Simulation summary

Calculations on KOs(PO$_4$)$_2$ in C2/m with r2SCAN yield a computed least direct gap of 1.14 eV.
Calculations on PtCOCl$_2$ in P4$_2$/m with r2SCAN+D4 yield a density of 4.51 g/cm³ and an energy above competing phases of 81 meV/atom.
Calculations on Cs$_2$AgF$_6$ in I4/mmm with r2SCAN (remark: the magnetic order is undecided) yield a largest atomic moment of 0.37 μB, a magnetisation of 0.00 T and a lead of parallel spins over the best other order of -1 meV per magnetic atom.
Calculations on KOsO3 in Pm-3m with r2SCAN yield a largest atomic moment of 0.98 μB and a magnetisation of 0.00 T.
With PBE, we obtain for SiC in Cmc2$_1$ a density of 3.12 g/cm³, an energy above competing phases of 43 meV/atom and a cohesive energy of 6.37 eV/atom. In experiments on SiC (phase not stated), the density is 3.16 g/cm³. In experiments on SiC (zinc blende, F-43m), the cohesive energy is 1185 kJ/mol.
With PBE, we obtain for TiCoGa in Pnma a net magnetic moment of 0.00 μB/atom.
Calculations on Na$_3$MgNbO$_5$ in P$\bar{1}$ with HSE06 yield a computed band gap of 5.00 eV.
Calculations on Si in P6$_2$22 with r2SCAN yield a volume of 18.0 Å³/atom. As measured, Si (Fd-3m) has a volume of 20.02 Å³/atom (298 K, diffraction).
Calculations on theta-TaN (no spin) with r2SCAN yield a formation energy of -1.34 eV/atom. In experiments on TaN (phase not stated), the formation enthalpy is -252.3 kJ/mol (298 K).
Calculations on Cs$_3$Cr$_2$I$_9$ in R3m with PBE yield a formation energy of -0.93 eV/atom.
With HSE06, we obtain for Mn$_2$Be$_3$Ge in P6$_3$/mmc a computed band gap of 0.00 eV.
Calculations on MnV3N4 in Pm-3m with r2SCAN (remark: the magnetic order is undecided) yield a net magnetic moment of 0.00 μB/atom.
With r2SCANh, we obtain for Ba$_3$In$_2$O$_5$Cl$_2$ in I4/mmm a net magnetic moment of 0.00 μB/atom.
With r2SCAN, we obtain for BaAl2Si2O8 in P-3 a density of 3.28 g/cm³, an energy above competing phases of -47 meV/atom and a cohesive energy of 6.45 eV/atom. Experimentally, BaAl2Si2O8 (celsian, C2/c) has a density of 3.4 g/cm³ (from cell volume).
Calculations on ScNb$_5$Mn$_6$Ga in R3m with r2SCAN yield a volume of 15.8 Å³/atom.
With r2SCAN, we obtain for MgCr$_2$O$_4$ in Fd$\bar{3}$m a net magnetic moment of 0.00 μB/atom.